First-principles data

Hf7SiC2N2 in Pmm2 / DFT (PBEsol) / volume 15 Å³ per atom
Ba4Pt2AuZn in P-6m2, +2.4% biaxial strain in the (11-20) plane / PET-OMat-S (machine-learned potential) / volume 42 Å³ per atom
AgCuZnSnTe₄ in Aem2 / PET-OMAD-S (machine-learned potential) / bulk modulus 47 GPa
diyttrium carbide electride, +1.5% biaxial strain in the (10-10) plane / DFT (PBEsol) / volume 23 Å³ per atom [expt.: unstrained Y2C (R-3m): volume = 22.71 Å³/atom (diffraction)]
TiCrAs₂ in Pmc2₁ / DFT (PBEsol) / density of states within about 0.2 eV of the Fermi level 0.720 states/eV per atom / spin polarisation near the Fermi level -9.33 % / largest spin moment on one atom 1.996 μB
Sc₃BiSeO₅ in P2₁/m / DFT (PBEsol) / hole mass (harmonic mean over directions) 0.507 m_e
Rb₂AgLaCl₆ in Fm-3m, -0.75% biaxial strain in the (110) plane / PET-MAD-S 1.6 (machine-learned potential) / energy relative to the unstrained cell 0.301 meV/atom / mean in-plane stress, positive in tension -0.214 GPa
HfNb2WC4 in R3m / PET-OMAD-S (machine-learned potential) / bulk modulus 280 GPa
C₂H₈ClNOSn in P-1 / HSE06+D3(BJ) / energy of formation -0.2 eV per atom
HfAuSi₂ in P4/nmm / SevenNet-l3i5 (machine-learned potential) (remark: without LO-TO splitting) / top optical phonon 291 cm⁻¹
Mo₂O₂ICl₇ in P1 / rev-vdW-DF2 / volume 24 Å³ per atom
Pt₃O₈ in R-3, +2% biaxial strain in the (0001) plane / PET-OMAD-S (machine-learned potential) / energy relative to the unstrained cell 7.110 meV/atom / mean in-plane stress, positive in tension 5.011 GPa
NaPbMnH6 in F-43m / MACE-MPA-0 (machine-learned potential) / longitudinal speed of sound in a polycrystal 3.320 km/s / transverse speed of sound in a polycrystal 1.859 km/s / elastic Debye temperature 278.4 K
Tl₂HfCl₄Br₂ in C2/m / r2SCAN0 / calculated smallest direct gap 5.798 eV
MgNi₂Te₃ in P6₃22, +1.6% biaxial strain in the (0001) plane / DFT (PBEsol) / density of states within about 0.4 eV of the Fermi level 0.599 states/eV per atom / energy relative to the unstrained cell 3.728 meV/atom / mean in-plane stress, positive in tension 1.883 GPa
C₂₂H₁₄N₂O₂S in C2/c, +1.6% biaxial strain in the (100) plane / r2SCAN+D4 / volume 11 Å³ per atom [expt.: unstrained C22H14N2O2S (C2/c): volume = 10.67 Å³/atom (293 K, diffraction)]